compound, symmetry, system, functional, remark, result, measured
tetragonal TlNaNiF4, I4mm, -, GGA-PBEsol, -, formation energy -1.94 eV/atom, -
tetragonal Mn6Ni2CN, P4/mmm, -, revPBE, -, density of states within about 0.2 eV of the Fermi level 0.557 states/eV per atom; spin polarisation near the Fermi level -5.84 %; largest spin moment on one atom 2.720 μB, -
rhombohedral WSSe, R3m, pressure: 2 GPa, PBE+D3(BJ), -, volume 18.0 Å³/atom, -
hexagonal ordered Ru2Si0.5Ge0.5, P-6m2, -, r²SCAN, -, density of states within about 0.2 eV of the Fermi level 0.895 states/eV per atom; spin polarisation near the Fermi level -48.85 %; largest spin moment on one atom 1.154 μB, -
GaS, Fm-3m, -, LDA, -, bulk modulus 78 GPa, GaS (P63/mmc): bulk modulus = 37 GPa
HfSnS2Se2, P3m1, -, PBE+D3(BJ), -, computed smallest direct gap 1.222 eV, -
LaYTe6, Amm2, +0.8% biaxial strain in the (001) plane, PBE+D3(BJ), -, longest distance from La to its first shell of neighbours 3.373 Å; strain normal to the (001) plane -0.490 %, -
trigonal ordered ZnS0.875Te0.125, P3m1, under uniaxial strain of -1.2% in the [11-20] direction, Stillinger-Weber (force field), -, volume 21.1 Å³/atom, -
monoclinic GaAl2N3, Cm, under uniaxial strain of +1% in the [100] direction, HSE06@PBE, -, computed smallest direct gap 4.393 eV, "GaAl2N3 (alloy, P63mc): band gap = 4.87 eV (film, optical transmittance and reflectance)"
AlNbAs2Br2, -, "2D sheet, strained -0.8% along both in-plane axes", LDA, doubtful, ionization energy 5.50 eV, -
antiperovskite La3AlN, -, pressure: 1 GPa, PBE+D3, -, volume 25.3 Å³/atom, -
trigonal Al6NP3Sb2, P3m1, pressure: 4.5 GPa, SCAN, -, density of states within about 0.4 eV of the Fermi level 0.093 states/eV per atom, -